First-principles data

## L12 YIn<sub>3</sub>
GGA-PBEsol results
DOS within ~0.2 eV of E<sub>F</sub>: 0.445 states/eV per atom

## cubic Fe<sub>4</sub>C (Pm-3m, no. 221)
r²SCAN results
DOS within ~0.2 eV of E<sub>F</sub>: 0.696 states/eV per atom
spin polarization ratio near the Fermi energy: -65.03 %
maximum local spin moment: 3.150 μB

## trigonal GaVC2 (P3m1), +3.6% biaxial strain in the (0001) plane
LDA results
DOS within ~0.2 eV of E<sub>F</sub>: 0.307 states/eV per atom

## hexagonal VReIr<sub>6</sub> (P-6m2, no. 187), +1.5% isotropic strain within the (10-10) plane
GGA-PBE results
DOS within ~0.2 eV of E<sub>F</sub>: 0.702 states/eV per atom
strain-induced change in total energy: 13.49 meV atom⁻¹
avg. in-plane stress (+ = tension): 9.869 GPa

## tetragonal Sr<sub>2</sub>TiNbO<sub>6</sub> (I4/m, no. 87), -1.5% isotropic strain within the (001) plane
GGA-PBEsol results
DOS within ~0.2 eV of E<sub>F</sub>: 0.211 states/eV per atom
strain-induced change in total energy: 6.194 meV atom⁻¹
avg. in-plane stress (+ = tension): -5.114 GPa

## MgZr2N3Cl (P4/mmm)
optB86b-vdW results
remark: doubtful
DOS within ~0.2 eV of E<sub>F</sub>: 0.125 states/eV per atom

## trigonal PtP<sub>2</sub> (P-3m1, no. 164)
GGA-PBE results
DOS within ~0.2 eV of E<sub>F</sub>: 0.347 states/eV per atom

## hexagonal LiZn<sub>2</sub> (P6/mmm, no. 191)
LDA results
DOS within ~0.2 eV of E<sub>F</sub>: 0.259 states/eV per atom
mean carrier speed at the Fermi energy: 10.33 10⁵ m/s

## Bh CoPt (P-6m2, no. 187), at 4 GPa
LDA results
DOS within ~0.2 eV of E<sub>F</sub>: 0.994 states/eV per atom
mean carrier speed at the Fermi energy: 3.647 10⁵ m/s
spin polarization ratio near the Fermi energy: -62.89 %
maximum local spin moment: 1.840 μB
experiment: CoPt (P4/mmm): ordered moment 1.7 μB (for Co, on a powder)

## hexagonal ScC<sub>2</sub> (P6/mmm, no. 191), in the ScB<sub>2</sub> lattice
r²SCAN results
DOS within ~0.2 eV of E<sub>F</sub>: 0.467 states/eV per atom
mean carrier speed at the Fermi energy: 6.284 10⁵ m/s

## rhombohedral CuZn (R-3m, no. 166), +0.75% isotropic strain within the (0001) plane
GGA-PBE results
DOS within ~0.2 eV of E<sub>F</sub>: 0.275 states/eV per atom
avg. in-plane stress (+ = tension): 1.683 GPa

## Al (Fm-3m)
WC results
DOS within ~0.2 eV of E<sub>F</sub>: 0.380 states/eV per atom
mean carrier speed at the Fermi energy: 14.89 10⁵ m/s
Hill shear modulus: 38.35 GPa
Hill Young's modulus E<sub>H</sub>: 99.96 GPa
elastic modulus C<sub>11</sub>: 131.0 GPa
elastic modulus C<sub>12</sub>: 61.51 GPa
experiment: shear modulus 26.1 GPa, Young's modulus 70 GPa (fcc), C11 108.2 GPa (fcc, single crystal, 298 K), C12 62 GPa (fcc, single crystal, 298 K)

## trigonal Li<sub>2</sub>PtC<sub>2</sub> (P-3m1, no. 164)
GGA-PBE results
DOS within ~0.2 eV of E<sub>F</sub>: 0.022 states/eV per atom

## tetragonal MoSiC<sub>2</sub> (P-4m2, no. 115)
r²SCAN results
DOS within ~0.2 eV of E<sub>F</sub>: 0.684 states/eV per atom
mean carrier speed at the Fermi energy: 3.822 10⁵ m/s

## monoclinic TaNbCN (Pm, no. 6), -3% uniaxial strain parallel to [100]
GGA-PBE results
DOS within ~0.2 eV of E<sub>F</sub>: 0.607 states/eV per atom
strain-induced change in total energy: 5.214 meV atom⁻¹
applied uniaxial stress (σ > 0 for tension): -4.323 GPa

## Ti4Al2CN (P-3m1), on the lattice of Zr4Al2CN
WC results
DOS within ~0.2 eV of E<sub>F</sub>: 0.480 states/eV per atom

## L11 NiCu, -2.4% uniaxial strain parallel to [1-100]
GGA-PBEsol results
remark: doubtful
DOS within ~0.2 eV of E<sub>F</sub>: 0.836 states/eV per atom

## monoclinic ordered Sn<sub>0.5</sub>Ge<sub>0.5</sub>STe (Pm, no. 6), at 4.5 GPa
r2SCAN+D3(BJ) results
DOS within ~0.2 eV of E<sub>F</sub>: 0.423 states/eV per atom

## tetragonal K<sub>2</sub>WF<sub>4</sub>Cl<sub>2</sub> (P4/mmm, no. 123)
GGA-PBE results
DOS within ~0.2 eV of E<sub>F</sub>: 0.902 states/eV per atom

## CdSnSeTe (P3m1)
LDA results
DOS within ~0.2 eV of E<sub>F</sub>: 0.056 states/eV per atom

## trigonal PtCuAl<sub>3</sub> (P3m1, no. 156), (0001) biaxial strain, ε<sub>∥</sub> = +2%, ε<sub>⊥</sub> = 0
r²SCAN results
DOS within ~0.2 eV of E<sub>F</sub>: 0.175 states/eV per atom
strain-induced change in total energy: 11.75 meV atom⁻¹
avg. in-plane stress (+ = tension): 5.852 GPa

## hexagonal LaNi<sub>4</sub>Cu (P-6m2, no. 187)
GGA-PBE results
DOS within ~0.2 eV of E<sub>F</sub>: 0.930 states/eV per atom
spin polarization ratio near the Fermi energy: -46.66 %
maximum local spin moment: 0.226 μB

## orthorhombic ordered Ta<sub>0.25</sub>Nb<sub>0.75</sub>As<sub>0.5</sub>P<sub>0.5</sub> (Pmm2, no. 25)
optB88-vdW results
DOS within ~0.2 eV of E<sub>F</sub>: 0.172 states/eV per atom

## rhombohedral Pt<sub>2</sub>Te<sub>3</sub> (R-3m, no. 166), +3.6% strain along the [0001] axis, no transverse cell relaxation
GGA-PBE results
DOS within ~0.2 eV of E<sub>F</sub>: 0.280 states/eV per atom